{"formula": "(101) tetragonal TlInSe2 surface", "case": "7.8 Å thick film", "xc": "HSE06@PBE", "conduction band minimum below the vacuum level [eV]": 3.40}
{"formula": "SnSSe", "sg": "P2/m, No. 10", "case": "Te dopant on a Se site (TeSe), on 1 of 8 sublattice sites", "xc": "hybrid DFT (HSE06)", "calculated largest spacing between adjacent energy levels near the Fermi level [eV]": 1.225, "calculated energy of the lowest unoccupied state relative to the highest occupied state [eV]": 1.225, "experiment": "SnSSe (alloy, P-3m1): band gap 1.59 eV (nanostructure, diffuse reflectance)"}